Computed values

Calculations on NaAgIn2Se4 (I-4) (1 + 1 superlattice) with PET-OMat-S+D3(BJ) (machine-learned potential) yield an energy of formation of -0.56 eV/atom. Calculations on a 2D sheet of MoTe₂ (molybdenum ditelluride) (bilayer, 180° twist, Te above a hollow site) with HSE06 yield a calculated band gap of 1.58 eV. Calculations on tetragonal HfZrCN (P4/mmm) with MACE-MPA-0 (machine-learned potential) yield an elastic constant C44 of 165.4 GPa, a highest zone-centre vibration of the computed cell of 467.6 cm⁻¹, a Poisson's ratio (Hill average) of 0.227, a longitudinal speed of sound in a polycrystal of 7.276 km/s, a transverse speed of sound in a polycrystal of 4.323 km/s and an elastic Debye temperature of 618.4 K. With PBE, we obtain for trigonal NiCoAsP (P3m1) (1/1 superlattice) a calculated band gap of 0.00 eV. Calculations on a sheet of Bi2SeTe2 (two layers, turned 180°, Te over Te) with LDA yield an electron affinity of 4.79 eV. With LDA, we obtain for a 2D sheet of CrPCl (two monolayers stacked with a 180° twist, phosphorus above phosphorus) a net moment of 0.67 μB/atom. Calculations on a 2D sheet of ordered In₀.₅Ga₀.₅Se (bilayer, parallel stacking, Se over Se) with PBE+D3(BJ) yield a binding energy of the two layers of 0.195 J/m². Calculations on monoclinic Al₃P₂As (Cm) with MACE-MPA-0 (machine-learned potential) yield a transverse speed of sound in a polycrystal of 3.701 km/s and an elastic Debye temperature of 442.4 K. Calculations on a 2D sheet of AlInCdS₄ (double layer, interlayer rotation 180°, S over a subsurface S site) with RPBE+D3 (remark: doubtful) yield an ionization energy of 4.99 eV. With PBEsol, we obtain for orthorhombic PtMnTeSe (Pmma) (1/1 superlattice) (remark: not the ground state) a volume of 19.6 Å³/atom. With rev-vdW-DF2, we obtain for a sheet of GeSe (remark: doubtful) an electron affinity of 3.98 eV. With HSE06, we obtain for tetragonal InAlB₂Sb₄ (P-4m2) (2/2 superlattice) a calculated band gap of 0.00 eV. With PBE, we obtain for hexagonal TiZrCl₂F₂ (P-6m2) (1/1 superlattice) a density of states within about 0.4 eV of the Fermi level of 0.722 states/eV per atom, a spin polarisation near the Fermi level of 38.78 % and a largest spin moment on one atom of 0.875 μB. With HSEsol, we obtain for a 2D sheet of GaSe (gallium selenide) an ionization energy of 6.43 eV. Calculations on orthorhombic ZnCdPdTi (Pmm2) with rSCAN (remark: doubtful: it includes the strain energy of another functional's geometry) yield an energy of formation of -0.23 eV/atom. Calculations on PbGePAs (Cm) with PBEsol yield a mean distance from Pb to its 5 nearest neighbours of 2.863 Å. With PET-MAD-S 1.6 (machine-learned potential), we obtain for hexagonal WMoHf₂N₄ (P-6m2) (1/1 superlattice) an elastic constant C44 of 161.2 GPa, a Poisson's ratio (Hill average) of 0.240, a longitudinal speed of sound in a polycrystal of 5.922 km/s, a transverse speed of sound in a polycrystal of 3.463 km/s and an elastic Debye temperature of 520.3 K. With PBEsol, we obtain for CsCl-type rubidium bromide a volume of 33.4 Å³/atom. In the lab, RbBr (Fm-3m) shows a volume of 40.65 Å³/atom (diffraction). Calculations on orthorhombic TaTiSiGe (Pmm2) with RPBE (remark: doubtful: it includes the strain energy of another functional's geometry) yield an energy of formation of -0.29 eV/atom. With LDA+U, we obtain for a 2D sheet of CoO₂ (cobalt dioxide) (two monolayers stacked with a 180° twist, oxygen above oxygen) a net moment of 0.33 μB/atom. With PBE, we obtain for tetragonal AuSnAl₆ (P4/mmm) (1/1 superlattice) (remark: doubtful: it includes the strain energy of another functional's geometry) an energy of formation of 0.03 eV/atom. Calculations on monoclinic GaAlNP (Pc) (2/2 superlattice) with PBE yield a density of 3.745 g/cm³, a mean distance to the nearest neighbour of 2.058 Å, a lattice constant a of 5.856 Å, a lattice constant b of 7.050 Å, a lattice constant c of 6.086 Å and a β of the conventional cell of 90.03 °. With PBEsol, we obtain for paraelectric lithium tantalate a hole mass (harmonic mean over directions) of 1.694 m_e. Calculations on a 2D sheet of VS₂ (vanadium disulfide) (bilayer, 180° twist, S on top of V) with LDA (remark: doubtful) yield a work function of 6.29 eV. With LDA, we obtain for monoclinic SnZrS₂Se₂ (C2) (1/1 superlattice) (remark: doubtful: it includes the strain energy of another functional's geometry) an energy of formation of -0.67 eV/atom. With PBE, we obtain for orthorhombic SnIn₃Cu₂Au₂ (Pmm2) a calculated band gap of 0.00 eV. Calculations on orthorhombic ReWP₂ (Pmm2) with revPBE (remark: doubtful: it includes the strain energy of another functional's geometry) yield an energy of formation of -0.21 eV/atom. Calculations on tetragonal SnCsBrCl₂ (P4/mmm) with PBEsol yield an energy of formation of -1.45 eV/atom. With PBEsol, we obtain for Mo2AsPO (P2/m) (1 + 1 superlattice) a density of states within about 0.4 eV of the Fermi level of 0.645 states/eV per atom. Calculations on a 2D sheet of MgI₂ (magnesium iodide) with HSE06 yield a calculated smallest direct gap of 5.092 eV. With PBE, we obtain for EuCd2SbAs (P3m1) (1 + 1 superlattice) a volume of 27.9 Å³/atom. With PET-OMat-S (machine-learned potential), we obtain for trigonal In₂Al₄As₄BiP (P3m1) (1/1 superlattice) an elastic constant C44 of 23.99 GPa, a Poisson's ratio (Hill average) of 0.292, a longitudinal speed of sound in a polycrystal of 4.449 km/s, a transverse speed of sound in a polycrystal of 2.410 km/s and an elastic Debye temperature of 269.6 K.